Calculated properties

1. tetragonal ordered InP$_{0.4}$As$_{0.2}$Sb$_{0.4}$ in I-4m2: GAM calculated energy band gap 0.00 eV
2. rhombohedral NaMgBi in R-3m: HSE06 calculated energy band gap 0.74 eV
3. orthorhombic ordered Ga$_{0.5}$Al$_{0.5}$N in Pmmn, under biaxial strain of -3% in the (100) plane: MN12-SX calculated energy band gap 4.05 eV
4. orthorhombic Mg$_{4}$Al in Immm: HSE12s calculated energy band gap 0.00 eV
5. tetragonal ZnAg$_{2}$SiTe$_{4}$ in I-42m: PBEsol (remark: doubtful: the gap is so narrow that the bands may be crossed or inverted) calculated energy band gap 0.08 eV
6. monoclinic K$_{2}$PbI$_{4}$ in C2/m: r2SCAN calculated energy band gap 2.93 eV
7. cubic Sc$_{6}$AlSnC$_{2}$ in Fm-3m: M06-SX calculated energy band gap 0.00 eV
8. cubic Na$_{2}$RuZnC$_{6}$N$_{6}$ in Fm-3m: revPBE0 calculated energy band gap 4.70 eV
9. Sr2LuAgF8 in I4/mmm: WC calculated energy band gap 3.14 eV
10. rhombohedral ordered In$_{0.5}$Ga$_{0.5}$N in R3m, at a pressure of 8 GPa: PBEsol calculated energy band gap 0.37 eV [experiment: In0.5Ga0.5N (alloy, wurtzite, P63mc): band gap = 1.75 eV (film, 295 K, optical absorption)]
11. orthorhombic Y$_{2}$PdSi in Amm2: HISS calculated energy band gap 0.00 eV
12. tetragonal HfTaIn$_{4}$ in P4/mmm, under biaxial strain of -2% in the (001) plane: HSE06 calculated energy band gap 0.00 eV
13. NiAs-type BaO in P63/mmc, -1% biaxial strain in the (11-20) plane: HSE06 calculated energy band gap 3.80 eV [experiment: unstrained BaO (Fm-3m): band gap = 4.2 eV (single crystal)]
14. orthorhombic BaMgC$_{4}$ in Cmmm: r2SCAN calculated energy band gap 2.17 eV
15. RbKAu2SeS in Amm2, +1% biaxial strain in the (001) plane: TPSSh calculated energy band gap 2.68 eV
16. Na3AuTe2 in R-3c, no. 167: HSE06 calculated energy band gap 2.73 eV
17. monoclinic BaIn$_{4}$Bi$_{2}$ in C2/m: HSE06 calculated energy band gap 0.00 eV
18. rhombohedral YGaH$_{6}$ in R-3m, under biaxial strain of +2% in the (0001) plane: LAK calculated energy band gap 0.00 eV
19. Ag8SF6 in R-3, +1.5% biaxial strain in the (10-10) plane: HSE06 calculated energy band gap 1.11 eV
20. tetragonal Rb$_{2}$NaAuO in P4/mmm: HSE06 calculated energy band gap 1.67 eV
21. In4GaAs5 in Imm2: LAK calculated energy band gap 0.60 eV [experiment: Ga0.2In0.8As (alloy, F-43m): band gap = 0.51 eV (film, 300 K, direct, epitaxial single crystal on (100) GaAs, n = 1e17 to 1e18 cm-3, electroreflectance)]
22. tetragonal HfZr$_{2}$GeO$_{8}$ in P-42m: PBEsol calculated energy band gap 3.88 eV
23. triclinic ordered GaSe$_{0.75}$S$_{1.25}$ in P1, under biaxial strain of -2.4% in the (001) plane: HSE06 calculated energy band gap 1.92 eV
24. tetragonal Ga$_{4}$CO$_{4}$ in I-4, uniaxial [110] strain of +1%: HSE06 calculated energy band gap 3.49 eV